Calculated properties

When KBe2BO3F2 (R32) is measured, the refractive index is 1.479 (single crystal, at 589.3 nm, in the basal plane) and the size of the birefringence is 0.088 (at 400 nm, optically negative). When KBe2BO3F2 in R32 is calculated with r²SCAN, the lowest optical phonon at the zone centre (negative if imaginary) is 81.29 cm⁻¹, the mean electronic relative permittivity is 2.147, the long-wavelength refractive index (mean over directions) is 1.465 and the birefringence (extraordinary less ordinary index) is -0.081. When M-type LuTaO4 in C2/c is calculated with MS0, the formation energy is -3.39 eV/atom. When orthorhombic SrCu2O3 in Pmmn (-1% uniaxial strain along [001]) is calculated with GGA-PBEsol, the lowest optical phonon at the zone centre (negative if imaginary) is 33.01 cm⁻¹. When tetragonal TiCo2Al2 in I4/mmm (at 6 GPa) is calculated with MACE-MPA-0 (machine-learned potential) (remark: doubtful: it relaxed to a cell whose proportions differ from the given one's by over 8%; without LO-TO splitting), the highest zone-center phonon frequency is 346 cm-1. We ran HSE on tetragonal Ir6SiGe in I-42m and found that its formation energy is -0.36 eV/atom. We ran GGA-PBEsol on tetragonal CsCd4P2As in P4/mmm (remark: without LO-TO splitting) and found that its highest zone-center phonon frequency is 256 cm-1. We ran vdW-DF-C09 on tetragonal Al6MoWCo4 in I4/mmm and found that its net magnetic moment is 0.01 μB/atom. When hexagonal TiNbAlC in P63mc is calculated with r²SCAN, the density of states within about 0.2 eV of the Fermi level is 0.341 states/eV per atom and the energy relative to the P-6m2 structure is 1.90 meV/atom. When monoclinic VMoSi4 in C2/m is calculated with PET-OMat-S (machine-learned potential), the formation energy is -0.46 eV/atom. When Al3PAs2 in P3m1 (on the lattice of Al3PSb2) is calculated with r²SCAN, the lowest optical phonon at the zone centre (negative if imaginary) is 50.51 cm⁻¹. When tetragonal Ta3W2Ru in P4/mmm is calculated with r²SCAN, the formation energy is -0.25 eV/atom. We ran PET-OMat-S+D3(BJ) (machine-learned potential) on Na3LiCu4S4 in C2/m and found that its bulk modulus is 55 GPa. We ran SCAN+rVV10 on rhombohedral LaPtNiAl in R3m and found that its density of states within about 0.2 eV of the Fermi level is 0.571 states/eV per atom and its mean Fermi velocity is 4.798 10⁵ m/s. When HgPbS in P3m1 is calculated with WC (remark: doubtful: the gap is so narrow that the bands may be crossed or inverted), the calculated band gap is 0.08 eV. We ran HSE06+D3 on hexagonal ScHBrI in P63mc and found that its calculated smallest direct gap is 3.430 eV. When MgCd3SeTe3 in Pmm2 is calculated with DD-RSH-CAM, the calculated band gap is 2.09 eV. We ran rVV10 on trigonal Sn2PtSSe5 in P3m1 (at 2 GPa) and found that its lowest optical phonon at the zone centre (negative if imaginary) is 28.19 cm⁻¹. When tetragonal VFe2Rh in I4/mmm is calculated with DFT-LDA (remark: doubtful: it includes the strain energy of another functional's geometry), the formation energy is -0.16 eV/atom. We ran r²SCAN on Li2PbTe3 in Imm2 and found that its density is 4.964 g/cm³, its mean distance to the nearest neighbour is 2.758 Å, its lattice constant a is 4.604 Å, its lattice constant b is 13.71 Å, its lattice constant c is 6.402 Å and its mean distance from the Li site to its 4 nearest neighbours is 2.759 Å. We ran WC on Sr2PdPtPb6 in Amm2 and found that its density of states within about 0.2 eV of the Fermi level is 0.419 states/eV per atom. When trigonal Ge3Sn3S2Se4 in P-3m1 is calculated with GGA-PBEsol, the lowest optical phonon at the zone centre (negative if imaginary) is -92.75 cm⁻¹. Measurements on Si (Fd-3m) find a volume of 20.02 Å³/atom (300 K, diffraction). We ran PET-OMAD-S (machine-learned potential) on hexagonal diamond silicon in P63/mmc and found that its volume is 20.0 Å³/atom. We ran GGA-PBEsol on Ca2RuPtO6 in C2/m and found that its density of states within about 0.4 eV of the Fermi level is 0.354 states/eV per atom, its spin polarisation near the Fermi level is -1.58 %, its largest spin moment on one atom is 1.024 μB and its energy of mixing from CaPtO3 and CaRuO3 in the Cmcm structure is 5.403 meV/atom. We ran PET-OMAD-S (machine-learned potential) on cubic TiV3C4 in Pm-3m and found that its bulk modulus is 276 GPa. When Zn2SSe in R3m (+1% biaxial strain in the (0001) plane) is calculated with Stillinger-Weber (force field), the energy relative to the unstrained cell is 1.799 meV/atom and the mean in-plane stress, positive in tension is 1.326 GPa. We ran r²SCAN on monoclinic Mn2ReFeB4 in Pm and found that its density is 9.221 g/cm³, its mean distance to the nearest neighbour is 2.004 Å, its lattice constant a is 4.210 Å, its lattice constant b is 2.973 Å, its lattice constant c is 5.686 Å and its β of the conventional cell is 90.40 °. When HfMoTe4 in P2 is calculated with r²SCAN+rVV10, the density of states within about 0.4 eV of the Fermi level is 0.613 states/eV per atom and the highest zone-centre vibration of the computed cell is 233.2 cm⁻¹. We ran GGA-PBEsol on orthorhombic Mg5STe4 in Imm2 and found that its static dielectric constant is 8.0. We ran HISS on rhombohedral VMoF6 in R-3 (remark: doubtful) and found that its hole mass (harmonic mean over directions) is 7.412 m_e. When PbCdSn2Te4 in P2/m is calculated with PET-OMat-S (machine-learned potential) (remark: without LO-TO splitting), the highest zone-center phonon frequency is 110 cm-1. We ran r²SCAN+rVV10 on orthorhombic Cu2HgSnSe2Te2 in Fmm2 and found that its calculated band gap is 0.00 eV. When cubic ScRuNiGa in F-43m is calculated with GAM (remark: without LO-TO splitting), the highest zone-center phonon frequency is 277 cm-1.